## wurtzite gallium(III) phosphide (P6_3mc)
vdW-DF-C09 results
volume per atom: 20.7 A^3/atom
measured: GaP (F-43m): volume 20.24 Å³/atom (diffraction)

## Sc2InN3 (P-3m1), +2% biaxial strain in the (10-10) plane
HSEsol results
computed minimum direct energy gap: 2.479 eV

## lanthanum yttrium aluminum oxide (LaYAl2O6) (R32), +1.5% biaxial strain parallel to (10-10)
DFT (PBE) results
volume per atom: 11.0 A^3/atom

## GaAl2 intermetallic (P-3m1)
SevenNet-l3i5 (machine-learned potential) results
remark: doubtful: it relaxed to a cell whose proportions differ from the given one's by over 8%
volume per atom: 17.3 A^3/atom

## B2 TiRu (Pm-3m), pressurized to 4 GPa
DFT (PBE) results
density of states within about 0.2 eV of the Fermi energy: 0.267 states/eV per atom
mean magnitude of the group velocity on the Fermi surface: 6.704 10⁵ m/s

## TaRuCoAl intermetallic (P4mm)
DFT (r2SCAN) results
bulk modulus B: 224 GPa

## PbAl (R-3m)
DFT (PBE) results
crystal density: 7.543 g/cm^3
average nearest-neighbour interatomic distance: 3.269 Å
lattice parameter a: 3.365 Å
lattice constant c: 15.77 Å
mean bond length between the Pb site and its 12 nearest neighbours: 3.317 Å

## germanium oxide (GeO2) (C2/c)
PBEsol+D3 results
volume per atom: 14.1 A^3/atom
measured: GeO2 (P42/mnm): volume 9.23 Å³/atom (diffraction)

## TaTi2PdSi4 (Pmmm)
PET-OMat-S (machine-learned potential) results
ΔH_f: -0.39 eV per atom

## Si8Ge3C3Sn2 (P3m1), +2% [0001] uniaxial strain
PET-OMat-S (machine-learned potential) results
volume per atom: 18.7 A^3/atom

## ordered AlP0.5As0.25Sb0.25 (Pmm2), +2% [010] uniaxial strain
DFT (LDA) results
computed minimum direct energy gap: 0.540 eV

## WReS2Se2 (Pm)
PBE+D3(BJ) results
volume per atom: 18.6 A^3/atom

## zinc-blende ZnS (F-43m), +0.8% uniaxial strain along [111]
DFT (PBEsol) results
strain energy per atom: 0.396 meV atom⁻¹
longitudinal stress in uniaxial tension (+) or compression (−): 0.967 GPa

## tungsten tin sulfide (WSnS4) (Cmmm)
MACE-MPA-0 (machine-learned potential) results
remark: doubtful: it relaxed to a cell whose proportions differ from the given one's by over 8%
volume per atom: 22.0 A^3/atom

## ordered Si0.5Sn0.5 (P6_3/mmc)
DFT (PBE) results
ΔH_f: 0.45 eV per atom

## La2In2N3F3 (Pm)
SevenNet-l3i5+D3(BJ) (machine-learned potential) results
remark: without LO-TO splitting
highest phonon wavenumber at q = 0 (without LO–TO splitting): 615 cm⁻¹

## Bi4SeS (Pc)
rVV10 results
density of states within about 0.4 eV of the Fermi energy: 0.476 states/eV per atom

## PtAgRh3 intermetallic (R3m)
PET-OMAD-S (machine-learned potential) results
remark: without LO-TO splitting
highest phonon wavenumber at q = 0 (without LO–TO splitting): 233 cm⁻¹

## scandium bismuth iron oxide (ScBiFe2O6) (R3), -1.5% biaxial strain parallel to (0001)
DFT (LDA) results
density of states within about 0.2 eV of the Fermi energy: 0.548 states/eV per atom
electron spin polarization in an energy window around E_F: -73.50 %
max. atomic spin moment m_s: 3.326 μB
strain energy per atom: 4.861 meV atom⁻¹
average in-plane stress (tensile positive): -4.764 GPa

## ordered Ta0.5Nb0.5C (P-6), pressurized to 2.5 GPa
DFT (PBE) results
density of states within about 0.4 eV of the Fermi energy: 0.532 states/eV per atom

## Zn3CSe (P3m1)
MACE-MPA-0 (machine-learned potential) results
ΔH_f: 0.32 eV per atom

## titanium niobium nitride (Ti3NbN4) (Pm-3m)
DFT (PBEsol) results
ν_H: 0.229
longitudinal wave velocity of the polycrystalline aggregate: 9.630 km s⁻¹
transverse acoustic velocity v_T in polycrystalline form: 5.710 km s⁻¹
Debye temperature derived from elastic moduli: 884.7 K

## CsCl-type ruthenium monosilicide (Pm-3m), -1% biaxial strain parallel to (001)
optB88-vdW results
volume per atom: 12.7 A^3/atom

## palladium niobium sulfide (PdNb2S6), isolated sheet, isotropic in-plane strain of -1%
DFT (PBEsol) results
E_vac − E_F: 5.69 eV

## ordered GaP0.8As0.2 (Imm2), in the Al5P4As lattice
HSE06@PBE results
computed electronic band gap: 2.08 eV
measured: unstrained GaP0.8As0.2 (alloy, F-43m): band gap 2.06 eV (polycrystal, indirect, photovoltaic and luminescence)

## strontium ruthenium tin oxide (Sr2RuSnO6) (C2/m), +2% [001] uniaxial strain
DFT (PBE) results
longest Sn–neighbour distance in the first coordination sphere: 2.110 Å
avg. transverse strain ε_T: -0.635 %

## cobalt platinum nickel silicide (CoPt3Ni4Si8) (Cm), -1% [001] uniaxial strain
DFT (PBEsol) results
longest Pt–neighbour distance in the first coordination sphere: 2.859 Å
avg. transverse strain ε_T: 0.327 %

## BaCaSi4 (P-3m1)
PET-OMat-S (machine-learned potential) results
ΔH_f: -0.34 eV per atom

## Y3Sc2InN6 (P2/m)
LAK results
computed minimum direct energy gap: 1.186 eV

## niobium molybdenum arsenide (NbMo3As4) (Pm)
PET-MAD-S 1.6 (machine-learned potential) results
volume per atom: 16.8 A^3/atom

## PbCdS2 (P3m1), at 2 GPa
DFT (r2SCAN) results
effective mass of electrons: 0.41 mₑ

## SnSi2CGe2 (P3m1)
vdW-DF-C09 results
density of states within about 0.2 eV of the Fermi energy: 0.275 states/eV per atom